In the lab, Al2O3 (R-3c) shows a band gap of 8.8 eV (α, 300 K). G0W0 from r²SCAN predicts that corundum (Al2O3) (using the r²SCAN-relaxed structure) has a calculated lowest direct bandgap of 9.64 eV.

CAM-B3LYP predicts that ZrGeTe4 in Cmc21 (on the r2SCAN+rVV10 structure) has a calculated lowest direct bandgap of 3.23 eV.

Experimentally, CdGeP2 (I-42d) has a band gap of 1.8 eV. revPBE gives chalcopyrite CdGeP2 a calculated lowest direct bandgap of 0.58 eV.

Experimentally, GaAgTe2 (I-42d) has a band gap of 1.32 eV. HSEsol predicts that chalcopyrite GaAgTe2 has a calculated lowest direct bandgap of 1.21 eV.

B3LYP gives CuMnO2 in C2/m (on the r2SCAN+U structure) a calculated lowest direct bandgap of 2.81 eV.

DD-RSH-CAM with spin-orbit coupling predicts that PbVO5SeF in Pbca (using the r²SCAN-relaxed structure) has a calculated lowest direct bandgap of 5.28 eV.

In the lab, Ta2Ba3Se9 (P21/c) shows a band gap of 1.6 eV (monoclinic Ba3TM2Se9 type, powder, 298 K, UV-vis diffuse reflectance). HSE06, corrected for spin-orbit coupling predicts that Ta2Ba3Se9 in P21/c has a calculated lowest direct bandgap of 1.87 eV.

When Pb2RbCl5 (P21/c) is measured, the band gap is 4.83 eV (monoclinic). vdW-DF2 predicts that Pb2RbCl5 in P21/c has a calculated lowest direct bandgap of 3.63 eV.

HSEsol predicts that FeSiO3 in Pbca has a calculated lowest direct bandgap of 3.07 eV.

AM05 gives K2ZnC4N4 in Fd-3m a calculated lowest direct bandgap of 6.14 eV.

In experiments on CuFeS2 (I-42d), the smallest direct gap is 0.76 eV (film, spectroscopic ellipsometry). G0W0 from HSE06 predicts that CuFeS2 in I-42d (on the r2SCAN structure) has a calculated lowest direct bandgap of 1.44 eV.

Experimentally, AgCl (Fm-3m) has a smallest direct gap of 5.15 eV. vdW-DF-cx gives rock-salt AgCl a calculated lowest direct bandgap of 3.03 eV.

PBE predicts that InNbO4 in P2/c has a calculated lowest direct bandgap of 3.30 eV.

In experiments on ZnCu2GeS4 (I-4), the band gap is 2.11 eV (10 K, optical transmission). PBE0 gives kesterite-type ZnCu2GeS4 a calculated lowest direct bandgap of 2.69 eV.

Experimentally, SrHfO3 (Pnma) has a band gap of 6.1 eV (film, spectroscopic ellipsometry). HSE06 predicts that SrHfO3 in Pnma (on the r2SCAN structure) has a calculated lowest direct bandgap of 5.86 eV.

CAM-B3LYP gives K2Te in Fm-3m (on the r2SCAN+rVV10 structure) a calculated lowest direct bandgap of 5.54 eV.

PBE0 gives Ba6SbB3S12 in P21/c (after r2SCAN+rVV10 structural relaxation) a calculated lowest direct bandgap of 4.09 eV.

In the lab, MoCaO4 (I41/a) shows a band gap of 4.5 eV (tetragonal scheelite, single crystal, optical absorption). HSE06 predicts that scheelite-type MoCaO4 in I41/a has a calculated lowest direct bandgap of 5.07 eV.

DD-r²SCANH gives Er2Ba3P4S16 in Pbcn (using the r²SCAN-relaxed structure) (remark: 4f levels left out) a calculated lowest direct bandgap of 4.12 eV.

When CuSCN (rhombohedral beta-CuSCN, R3m) is measured, the smallest direct gap is 3.84 eV (film, UV-vis absorption). rVV10 predicts that CuSCN in Pbca has a calculated lowest direct bandgap of 2.09 eV.

Experiment gives In2Zn2S5 (R3m) a band gap of 2.62 eV (IIIa, 300 K, direct, E perpendicular to c, reflection). B3LYP gives In2Zn2S5 in R3m a calculated lowest direct bandgap of 0.72 eV.

Experiment gives MnF2 (P42/mnm) a band gap of 9.0 eV (rutile). HSE06+D3 gives rutile MnF2 in P42/mnm (remark: D3 may have made this false) a calculated lowest direct bandgap of 4.86 eV.

Measurements on ThO2 (Fm-3m) find a band gap of 5.75 eV. LAK predicts that ThO2 in Fm-3m (on the r2SCAN structure) has a calculated lowest direct bandgap of 5.11 eV.

In the lab, MnPSe3 (R-3) shows an optical gap of 2.5 eV. B3LYP gives MnPSe3 in R-3 (remark: it relaxed far from the starting structure) a calculated lowest direct bandgap of 2.97 eV.

In experiments on Tl3PS4 (Pnma), the band gap is 2.2 eV (from P K emission and absorption edges, error 0.3 eV, X-ray emission and absorption). HSE06 predicts that Tl3PS4 in Pnma has a calculated lowest direct bandgap of 3.09 eV.

r²SCAN, corrected for spin-orbit coupling predicts that BeI2 in I41/acd has a calculated lowest direct bandgap of 4.36 eV.

As measured, CdSiAs2 (I-42d) has a band gap of 1.6 eV. G0W0 from r²SCAN predicts that chalcopyrite CdSiAs2 in I-42d (on the r2SCAN structure) has a calculated lowest direct bandgap of 1.51 eV.

r²SCAN0 predicts that tetragonal Pb2CsBr5 in I4/mcm has a calculated lowest direct bandgap of 5.16 eV.

In experiments on CdYCsSe3 (Cmcm), the optical gap is 2.54 eV (for light along the 11.1 Å axis, at an unstated temperature, by optical absorption, on a single crystal). HSE06 predicts that CdYCsSe3 in Cmcm has a calculated lowest direct bandgap of 3.09 eV.

Measurements on Bi4Ge3O12 (I-43d) find a band gap of 4.1 eV (eulytite, 298 K, approximate). rVV10 gives eulytine-type Bi4Ge3O12 a calculated lowest direct bandgap of 3.38 eV.

Measurements on VLuO4 (I41/amd) find a band gap of 3.87 eV (luminescence excitation spectra). HISS gives zircon-type VLuO4 (using the r²SCAN-relaxed structure) a calculated lowest direct bandgap of 5.18 eV.

DD-RSH-CAM with spin-orbit coupling gives omeiite (OsAs2) in Pnnm (using the r²SCAN-relaxed structure) a calculated lowest direct bandgap of 1.38 eV.